DFT results

| Formula | Symmetry | Case | Theory | Remark | Result | experimental value |
|---|---|---|---|---|---|---|
| tetragonal ordered Mo0.5W0.5O3 | P4mm | -3% biaxial strain in the (001) plane | PET-MAD-S 1.6 (machine-learned potential) | - | volume 14 Å³/atom | - |
| orthorhombic ordered CdS0.25Se0.75 | Pmm2 | - | r2SCAN+rVV10 | - | mean electron effective mass 0.10 m_e | - |
| cubic NbKN2 | Fd-3m | - | DFT-PBEsol | - | computed smallest direct gap 1.482 eV | - |
| cubic Pd4AuY | F-43m | - | DFT-HSE06 | - | formation energy -0.7 eV/atom | - |
| Sc5InN6 | P4/mmm | - | PET-OMat-S+D3(BJ) (machine-learned potential) | - | volume 11 Å³/atom | - |
| tetragonal Ni2PtSc3 | P4/mmm | - | DFT-PBEsol | - | volume 16 Å³/atom | - |
| orthorhombic FePd3Co2 | Pmm2 | -1.5% uniaxial strain along [001] | DFT-PBEsol | - | lattice constant a 2.655 Å; lattice constant b 3.634 Å; lattice constant c 8.005 Å; density 10.60 g/cm³; mean distance to the nearest neighbour 2.533 Å; shortest distance from Co to its first shell of neighbours 2.489 Å | - |
| tetragonal Cu2MgF12 | P-4m2 | at 1 GPa | r2SCAN+D3(BJ) | - | change in volume -2.928 % | - |
| Ti3AlC2 | P63/mmc | +1.5% shear strain between [1-100] and [0001] | r2SCAN+D3(BJ) | - | density of states within about 0.4 eV of the Fermi level 0.294 states/eV per atom; energy relative to the unstrained cell 1.187 meV/atom; shear stress 2.042 GPa | - |
| trigonal ordered Mo0.25W0.75S1.75Te0.25 | P3m1 | - | HSE06+D3(BJ) | doubtful: it includes the strain energy of another functional's geometry | formation energy -0.9 eV/atom | - |
| triclinic Pt2SnZrSe8 | P1 | - | OFR2 | doubtful: it includes the strain energy of another functional's geometry | energy relative to the P2/m order -18.83 meV/atom | - |
| monoclinic Bi2PtPdO8 | P2/m | on the lattice of NiPtBi2O8 | DFT-PBEsol | - | computed band gap 0.0 eV | - |
| Mn3Fe3PdNi | Cmcm | - | DFT-r2SCAN | doubtful: it includes the strain energy of another functional's geometry | energy relative to the C2/m order -18.70 meV/atom | - |
| orthorhombic Bi2NiCs2 | Cmcm | - | DFT-r2SCAN | - | mean electron effective mass 0.32 m_e | - |
| tetragonal Sn2CoNiLa | P4/nmm | - | r2SCAN+SOC | - | density of states within about 0.2 eV of the Fermi level 0.704 states/eV per atom; largest spin moment on one atom 1.239 μB; largest orbital moment on one atom, in size 0.069 μB | - |
| hexagonal ZrPo | P6_3/mmc | - | PET-MAD-S 1.6 (machine-learned potential) | - | lowest optical phonon at the zone centre (negative if imaginary) 96.53 cm⁻¹ | - |
| Z phase (CrNbN) | - | +0.8% biaxial strain in the (100) plane | DFT (LDA) | - | density of states within about 0.2 eV of the Fermi level 0.378 states/eV per atom | - |
| tetragonal AlCu2Au | P4/mmm | - | EAM (force field) | without LO-TO splitting | highest zone-center phonon frequency 269 cm-1 | - |
| orthorhombic Al5Sb3Te3 | Pmm2 | +1.5% biaxial strain in the (001) plane | DFT-HSE06 | - | volume 31 Å³/atom | - |
| monoclinic ordered CaTe0.8Se0.2 | C2/m | - | DFT (LDA) | - | computed band gap 1.6 eV | - |
| trigonal Ga2Al4AsBi5 | P3m1 | - | GAM | - | shear modulus (Hill average) 19.86 GPa; Young's modulus (Hill average) 49.87 GPa; elastic constant C11 62.43 GPa; elastic constant C12 22.51 GPa; elastic constant C13 17.04 GPa; elastic constant C33 68.34 GPa | - |
| tetragonal ordered PbSn0.5Si0.5As2 | I-4 | - | DFT-r2SCAN | doubtful | hole mass (harmonic mean over directions) 0.513 m_e | - |
| bilayer nickelate Ni2La3O6 | - | - | PET-MAD-S 1.6 (machine-learned potential) | - | volume 14 Å³/atom | volume 13.83 Å³/atom (298 K, diffraction) |
| trigonal Ga2ZnPt2 | P-3m1 | - | DFT-r2SCAN | - | bulk modulus 156 GPa | - |